MACE-MPA-0 (machine-learned potential) run on BaSrSn2Se6 (space group Imm2) finished: lowest optical phonon frequency at Γ (imaginary shown as negative) = -46.25 cm^-1
rev-vdW-DF2 run on CuBiS3 (space group R-3c), at 6 GPa finished: volume per atom = 19.1 Å³/atom
optB88-vdW run on tetragonal BaTiO3, at 4 GPa finished: volume per atom = 12.9 Å³/atom; vs expt.: BaTiO3 (P4mm) at ambient pressure: volume 12.86 Å³/atom (diffraction)
LDA run on barium silicide (BaSi2) (space group P6/mmm, hexagonal) finished: enthalpy of formation = -0.41 eV/atom; vs expt.: BaSi2 (Pnma): formation enthalpy -0.484 eV/atom (powder, Knudsen effusion vapour pressures)